According to PBEsol, Co$_3$Fe$_3$Pd$_2$ in #156 has a magnetic moment per atom of 1.67 μB per atom.

According to r2SCAN, Ni2HfSi in Pmma has a formation energy from the elements of -0.60 eV per atom.

At the LAK level, Pt2NiAl3 in Fmmm shows a formation energy from the elements of -0.67 eV per atom.

At the r²SCAN+SOC level, AlMnPtTi in #216 shows a conduction-band effective mass of 1.04 m_0.

According to PBEsol, LaO$_4$Y$_2$ in #63 has a bulk modulus B$_0$ of 152 GPa.

According to LDA, Al$_2$C$_2$NbZr$_3$ in #156 has a D(E) averaged from about 0.2 eV below to about 0.2 eV above E$_F$ of 0.386 states/eV per atom.

In experiments on C17H22O5S (P1) at ambient pressure, the volume is 9.11 Å³/atom (100 K, diffraction). According to rVV10, C$_{17}$H$_{22}$O$_5$S in #1 (under 3 GPa) has an average volume per atom of 7.8 Å³/atom.

At the TM level, CrFe$_4$V$_5$ in #123 shows a D(E) averaged from about 0.2 eV below to about 0.2 eV above E$_F$ of 0.959 states/eV per atom and a maximum local spin moment of 1.072 Bohr magnetons.